Simulation summary

At the r2SCAN+D3(BJ) level, Al3B3N5Sb (Cm) shows a shortest Al–neighbor distance in the first coordination shell of 1.743 angstrom and a maximum first-shell bond length around aluminum of 1.909 angstrom.
According to DFT-PBEsol, HfMn2As2 (No. 139) (remark: without LO-TO splitting) has a top zone-centre optical mode of 372 1/cm.
According to DFT-HSE06, Hf2Ti4NiSb (No. 6) (ε_biax = +1.6% in the (100) plane, all other strains zero) has a calculated bandgap energy of 0.0 eV.
At the MS-PBEl level, Au6CdBi (No. 25) shows a V/N of 19 A^3/atom.
According to MS-B86bl, HfZn3AlGa2 (No. 12) (33% unlike-species pairs, C2/m ordering) has a calculated bandgap energy of 0.0 eV.
At the DFT-PBEsol level, Tl2CuMnCl6 (No. 12) (FM configuration) shows a lattice constant a of 11.77 angstrom, a b lattice parameter of 6.803 angstrom, a lattice constant c of 6.803 angstrom, a theoretical density of 5.531 g cm⁻³ and a mean nearest-neighbor separation of 2.589 angstrom.
At the DFT-r2SCAN level, Ti2RhAl5 (C2/m) shows a Debye temperature (elastic) of 504.7 K.
According to DFT-PBEsol, NaCrSe2 (No. 164) has a net magnetic moment μ of 0.8 Bohr magnetons per atom. Experiment gives NaCrSe2 (R-3m) a saturation moment per atom of 0.75 μB (single crystal, in a saturating field, 2 K, SQUID magnetometry).
According to DFT-PBEsol, Y3ScGa2Se6 (Cm) (+1.6% biaxial strain in the (100) plane, other dimensions held) has a calculated bandgap energy of 0.0 eV.
According to DFT-PBEsol, LaPt2Zn2 (No. 139) has a density of states within about 0.2 eV of the Fermi energy of 0.424 states/eV per atom.
At the GW (G0W0@PBEsol) level, GaAl3BP5 (No. 160) shows a calculated minimum direct energy gap of 1.781 eV.
At the rVV10 level, 1T-platinum disulfide (sheared by +4.5% between the [11-20] and [0001] axes) (remark: doubtful: the gap is so narrow that the bands may be inverted) shows an effective mass of electrons of 0.25 m₀.
According to DFT-HSE06, Zr2FeNi9 (No. 123) has a V/N of 12 A^3/atom.
According to rSCAN, CsNaTeSe (P3m1) has an effective mass of electrons of 0.40 m₀.
According to DFT-r2SCAN, RbNa2Ag3P2 (No. 166) has a G_VRH of 16.18 GPa, an aggregate Young's modulus Y (VRH) of 41.96 GPa, an elastic stiffness c11 of 52.29 GPa, an elastic stiffness c12 of 26.24 GPa and an elastic stiffness c13 of 23.26 GPa.
According to PET-OMAD-S+D3(BJ) (machine-learned potential), ordered GaP0.2As0.4Sb0.4 (No. 119) has a G_VRH of 34.30 GPa, an aggregate Young's modulus Y (VRH) of 87.48 GPa, an elastic stiffness c11 of 118.1 GPa, an elastic stiffness c12 of 26.62 GPa, an elastic stiffness c13 of 50.23 GPa and an elastic stiffness c33 of 93.81 GPa.